First-principles data

Calculations on neutral Cu at an interstitial site in BiIn2SbTe6 (Cm) (30-atom host supercell) with r2SCAN+D3(BJ) yield a maximum host-atom displacement of 0.310 Å.
Calculations on Pd3AuZn4 (P4/mmm) with PBEsol yield an average volume per atom of 14 A^3/atom.
With PBEsol, we obtain for the (010) surface of HgSn3SbAs (P21/m) (4.1 Å film) (remark: doubtful) a density of states N(E) averaged over approximately EF ± 0.2 eV of 0.296 states/eV per atom.
With HSE06, we obtain for a (001)-oriented film of Nb8Pd (approx. thickness: 14 Å, orientation: {110} (parent cubic basis)) a workfunction of 4.6 eV.
Calculations on Zn5STe4 (Imm2) with MACE-MPA-0 (machine-learned potential) (remark: without LO-TO splitting) yield a top zone-centre optical mode of 270 1/cm.
With PBEsol, we obtain for a (110) slab of tetrataenite (FeNi) (5.2-Å-thick slab) an average nearest-neighbor distance of 2.442 Å, a geometric slab thickness excluding atomic radii of 3.457 Å and a closest atom–atom distance of 2.431 Å.
With PBEsol, we obtain for CaCuAs (P-62m) (remark: without LO-TO splitting) a top zone-centre optical mode of 282 1/cm.
With HSE06, we obtain for a Co substitutional on Ir in ScIrO4 (P21/c) (1 out of 8) (remark: doubtful: it includes the strain energy of another functional's geometry) a ΔE_sub of -2.6 eV.
Calculations on PbGeI4 (C2/m) with rVV10 yield an average volume per atom of 40 A^3/atom.
With MS-PBEl, we obtain for Sb substituting for As in Al2PAs (R-3m) (25% Sb) a density of states N(E) averaged over approximately EF ± 0.4 eV of 0.261 states/eV per atom.
Calculations on AlInSi2S6 (P312) with HSE06+D3 yield a K0 of 31 GPa.
With r²SCAN, we obtain for Heusler DyPd2In an average volume per atom of 19 A^3/atom. In experiments on DyPd2In (Fm-3m), the volume is 18.97 Å³/atom (diffraction).
With r²SCAN, we obtain for S substituting for Se in Y6Te3Se2 (C2/m) (1 in 6) a cell length a of 7.168 Å, a b of 4.139 Å, a c-axis length of 20.91 Å, a mean distance between the dopant and its 6 nearest neighbours of 2.788 Å and a relative change in volume per atom of -0.648 %.
Calculations on AgTeCl2F4 (I4/mmm) with PET-MAD-S 1.6 (machine-learned potential) yield a ΔEf of -1.4 eV per atom.
Calculations on the (100) surface of AcHO2 (P21/m) (17.3 Å film) with r²SCAN yield a computed E_gap of 3.5 eV.
With HSE06, we obtain for Y3Sc2AlIn2N8 (P2/m) a computed E_gap of 2.2 eV.
With PET-OMat-S+D3(BJ) (machine-learned potential), we obtain for As substituting for P (site 2 of 5) in SbP5 (Cm) (1 in 30) a ΔE_sub of 0.0 eV.
Calculations on an Al substitutional on Mg in MgPt2 (I41/amd) (1 out of 8) with r2SCAN+rVV10 yield a ΔE_sub of -0.5 eV.
Calculations on La2YScO6 (P21/c) with r²SCAN (remark: doubtful: it includes the strain energy of another functional's geometry) yield a ΔEf of -3.8 eV per atom.
With r²SCAN, we obtain for a Mg substitutional on In (next to 1 Al, 5 In and 8 Pd) in Pd4In3Al (P4/mmm) (1 out of 12) a density of states N(E) averaged over approximately EF ± 0.4 eV of 0.295 states/eV per atom.
Calculations on a (001)-oriented V surface (Pm-3n) (11.2-Å-thick slab) with r2SCAN+D3(BJ)-ATM yield a density of states N(E) averaged over approximately EF ± 0.2 eV of 1.344 states/eV per atom.
Calculations on LaRuSn (C2/m) with r²SCAN yield a ΔEf of -0.6 eV per atom.
Calculations on a (110)-oriented GeSi2 surface (I41/amd) (H-passivated thin film, t = 5.5 Å) with HSE06 (remark: doubtful: the cells may differ in a second way, such as a distortion that only some of them made, so their differences needn't come from the stated change) yield a computed E_gap of 2.6 eV.
With PBEsol+SOC, we obtain for the (100) surface of Rh4Ni3Ge (I4/mmm) (3.8 Å film) a workfunction of 5.0 eV.